Task: estimate the DFT (PBEsol) result for Mg3Hg3S5Se [P3m1].
Answer: calculated density 6.481 g cm⁻³, mean distance to the closest neighbouring atom 2.657 Å, unit-cell edge length a 3.799 Å, lattice parameter c 18.73 Å and average Hg-site bond length (6 nearest neighbors) 2.747 Å

Task: estimate the DFT (PBEsol) result for t-HfO2 (uniaxial strain ∥ [001]: +2%).
Answer: mean strain normal to the load axis -0.207 %

Q: What does DFT (r2SCAN) give for ordered Mo0.75W0.25Si2 [Immm] (ε_biax = +1.5% in the (010) plane, all other strains zero)?
A: The electronic DOS in a window of about ±0.4 eV centered on the Fermi energy is 0.094 states/eV per atom, the energy relative to the unstrained structure is 9.559 meV atom⁻¹ and the average in-plane stress (σ_xx + σ_yy)/2 (tensile > 0) is 7.558 GPa.

Task: estimate the DFT (PBE) result for LaScAl2O6 [I-42m].
Answer: harmonic average of the effective mass of holes over crystal directions 1.073 m_0

Task: estimate the B3LYP result for AgCd2CCl [P4/mmm] (+1.5% shear, axes [100] and [001]).
Answer: computed band gap E_g 1.91 eV

Task: estimate the DFT (PBE) result for Nb3Fe8Al [P3m1].
Answer: formation enthalpy -0.19 eV per atom

Q: What does DFT (PBEsol) give for Sc2CoSiP4 [P-6m2]?
A: The formation enthalpy is -0.22 eV per atom.

Task: estimate the DFT (PBE) result for SrIn2SbP [P63mc] (uniaxial strain ∥ [0001]: +1%).
Answer: computed band gap E_g 0.22 eV

Task: estimate the vdW-DF-cx result for WMoP2Br2 [P-6m2] (pressure: 2 GPa).
Answer: electronic DOS in a window of about ±0.2 eV centered on the Fermi energy 0.896 states/eV per atom

Task: estimate the DFT (PBE) result for ordered CdS0.5Se0.5 [P3m1] (remark: doubtful).
Answer: static k value 11.0

Q: What does AM05 give for CrRuCN [R3m] (on the lattice of CrMoCN)?
A: The electronic DOS in a window of about ±0.2 eV centered on the Fermi energy is 0.782 states/eV per atom, the avg. Fermi velocity v_F is 1.702 10⁵ m/s, the spin polarization ratio near the Fermi energy is 50.14 % and the maximum local spin moment is 1.742 μB.

Q: What does rev-vdW-DF2 give for L12 LuGa3?
A: The second-order elastic constant C44 is 39.43 GPa, the Poisson's ratio (Voigt–Reuss–Hill average) is 0.266, the polycrystalline longitudinal sound velocity is 3.724 km s⁻¹, the polycrystalline shear wave velocity is 2.103 km s⁻¹ and the Θ_D (elastic) is 264.1 K.
In experiments on it, the Debye temperature is 232 K (cubic AuCu3-type, single crystal, calorimetric, specific heat).

Q: What does DFT (LDA) give for BaBiO2Cl [Cmcm]?
A: The harmonic average of the effective mass of holes over crystal directions is 2.511 m_0.

Q: What does hybrid DFT (HSE06) give for YGa2N3 [P-3m1]?
A: The computed minimum direct energy gap is 2.517 eV.

Q: What does DFT (r2SCAN) give for MnFe2Pt [Pmm2] (ε_biax = +3% in the (100) plane, all other strains zero)?
A: The magnetic moment per atom is 2.55 μB/atom.

Task: estimate the Stillinger-Weber (force field) result for HgZnSTe [R3m] (uniaxial strain ∥ [11-20]: +0.5%).
Answer: V/N 25.9 A^3/atom

Task: estimate the DFT (PBE) result for HfWO5 [Pmn21].
Answer: min. optical phonon freq. at Γ (imag. as negative) -29.69 1/cm

Task: estimate the DFT (PBEsol) result for rhombohedral Ba2BiTaO6 ((0001) plane strained biaxially by -0.8%).
Answer: harmonic average of the effective mass of holes over crystal directions 0.404 m_0, energy relative to the unstrained structure 1.458 meV atom⁻¹ and average in-plane stress (σ_xx + σ_yy)/2 (tensile > 0) -1.846 GPa

Task: estimate the rev-vdW-DF2 result for Ge3Si [P-6m2] (remark: doubtful: the gap is so narrow that the bands may be crossed or inverted).
Answer: computed band gap E_g 0.09 eV

Q: What does r2SCAN+D3(BJ)-ATM give for HfSn3O8 [C222]?
A: The computed minimum direct energy gap is 3.223 eV.

Task: estimate the DFT (r2SCAN) result for In3GaP2As2 [Cm] (-0.5% uniaxial strain along [010]).
Answer: largest In–ligand distance in the first coordination shell 2.644 Å and mean strain normal to the load axis 0.129 %

Q: What does DFT (r2SCAN) give for a sheet of CeLaTe6 (+0.5% biaxial strain in its plane) (remark: doubtful)?
A: The WF is 5.04 eV.

Task: estimate the DFT (PBE) result for MgCdZnS3 [P3m1].
Answer: electron effective mass m* 0.17 m_0

Task: estimate the PET-OMat-S (machine-learned potential) result for MnFePtNi [Pmmm].
Answer: formation enthalpy -0.17 eV per atom